With DFT-HSE06, we obtain for orthorhombic lithium oxide in Pnma, orthorhombic (+1% [010] uniaxial strain, lateral dimensions fixed) a computed bandgap of 7.4 eV. In the lab, unstrained Li2O (Fm-3m) shows a band gap of 8.0 eV. Calculations on monoclinic Li3GaP2O8 in C2/m, monoclinic with r2SCANh yield a computed bandgap of 6.1 eV. Calculations on tetragonal Mo2Ag2Cu in I4mm, tetragonal (uniaxial [001] strain of +1.6%) with HISS yield a computed bandgap of 0.0 eV. Calculations on B2 barium telluride with r2SCANh yield a computed bandgap of 1.6 eV. With DD-RSH-CAM, we obtain for orthorhombic gallium tantalate in Cmmm, orthorhombic (uniaxial [010] strain of +3%) a computed bandgap of 4.7 eV. When unstrained GaTaO4 (P2/c) is measured, the band gap is 4.61 eV (powder, diffuse reflectance). Calculations on orthorhombic ordered SnS0.25Se0.5Te0.25 in Cmmm, orthorhombic (constrained to the Pb4SSe2Te lattice) with MS1 yield a computed bandgap of 0.0 eV. With DFT-r2SCAN, we obtain for Ti2ZrVGe2 in P-4m2 (-0.5% biaxial strain in the (001) plane) a computed bandgap of 0.0 eV. Calculations on CoNi2CuAl4 in Pmmm with optB88-vdW yield a computed bandgap of 0.0 eV. Calculations on monoclinic Sr2Hf3O8 in C2/m, monoclinic with v2-sregTM yield a computed bandgap of 4.4 eV. With DFT-r2SCAN, we obtain for trigonal Li2GaO2F in P-3m1, trigonal a computed bandgap of 5.4 eV. With PBEsol+DMFT, we obtain for orthorhombic Ta2NbVN4 in Pmm2, orthorhombic a computed bandgap of 0.0 eV. Calculations on CoNi2Cu3Sn6 in R-3 with rVV10 yield a computed bandgap of 0.0 eV. Calculations on trigonal ordered HfS0.5SeTe0.5 in P3m1, trigonal (+1.5% [11-20] uniaxial strain, lateral dimensions fixed) with HSE06+D3(BJ) yield a computed bandgap of 0.0 eV. Calculations on rhombohedral ordered Mg0.75Cd0.25Te0.75S0.25 in R3m, rhombohedral with DFT-HSE06 yield a computed bandgap of 2.5 eV. With OFR2, we obtain for monoclinic tungsten diarsenide in C2/m, monoclinic a computed bandgap of 0.0 eV. With DFT-HSE06, we obtain for orthorhombic Cs3TaS2Se2 in Fmm2, orthorhombic (under biaxial strain of -1% in the (001) plane) a computed bandgap of 3.4 eV.